According to PBEsol, the (010) surface plane of orthorhombic CaCl₂ (Pnnm, #58) (9.6 Å thick) has an electron affinity of 2.54 eV. At the AM05 level, PdSe (P63/mmc) shows a density of states within about 0.4 eV of the Fermi level of 0.532 states/eV per atom. At the MACE-MPA-0 (machine-learned potential) level, the (111) surface plane of PdCd₃ (Pm-3m, #221) (7.2 Å thick) shows a surface energy of 0.55 J/m2. At the PBEsol level, a (11-20) film of TaC (about 11 Å thick, with Ge for the outermost C) shows a mean distance to the nearest neighbour of 2.279 Å, a height between the outermost atoms of 10.62 Å and a distance from a replaced site to the nearest atom of the rest of the film of 2.772 Å. According to PBE, Ga2AsSb (Pmm2) has a lattice constant a of 4.237 Å, a lattice constant b of 12.75 Å and a lattice constant c of 5.952 Å. According to PBEsol, the (100) surface plane of Au₃In (I4/mmm, #139) (8.3 Å thick) has a surface energy of 1.03 J/m2. At the PBEsol level, Si2N2O (Cmc21) shows a formation energy of -1.77 eV/atom. As measured, it has a formation enthalpy of -1.84 eV/atom (powder, 298.15 K, Knudsen-cell mass spectrometry). At the PET-MAD-S 1.6 (machine-learned potential) level, TaNbN₂ (Imm2, #44) shows a volume of 10.8 Å³/atom. According to WC, the (11-20) surface plane of CuPt-ordered Ga₂PAs (6.0 Å thick) has a surface energy of 0.80 J/m2. At the r²SCAN level, the (0001) surface plane of low quartz (SiO₂) (9.1 Å thick) shows an electron affinity of 4.52 eV. In experiments on SiO2 (amorphous), the electron affinity is 0.9 eV (298 K). At the PBE level, a Bi-for-Sn substitution (site 1 of 3) in SiSn (P3m1, #156) (on 1 of 12 sublattice sites) shows a lattice constant a of 4.285 Å, a lattice constant c of 10.66 Å, a mean distance from the doped site to its 4 nearest neighbours of 2.749 Å and a change in volume per atom of 1.438 %. At the SevenNet-l3i5 (machine-learned potential) level, a Li-for-Mg substitution in Mg₃NH₃ (Pm-3m, #221) (on 1 of 12 sublattice sites) shows a substitution energy of 0.43 eV. At the PBEsol level, Zn₃S₂Te (R3, #146) shows a density of 4.912 g/cm³, a mean distance to the nearest neighbour of 2.370 Å, a lattice constant a of 6.833 Å, a lattice constant c of 19.45 Å and a mean distance from Te to its 4 nearest neighbours of 2.567 Å. At the MACE-MPA-0 (machine-learned potential) level, the (001) surface of Co2NiCu2 (Immm) (12.4 Å film) shows a surface energy of 2.79 J/m2. According to PBEsol, the (100) surface plane of TaNbCN (Imm2, #44) (7.5 Å thick) has a density of states within about 0.2 eV of the Fermi level of 0.676 states/eV per atom. At the PBE level, monoclinic BaBiO₃ (C2/m, #12) shows a volume of 17.1 Å³/atom. When it is measured, the volume is 16.35 Å³/atom (diffraction).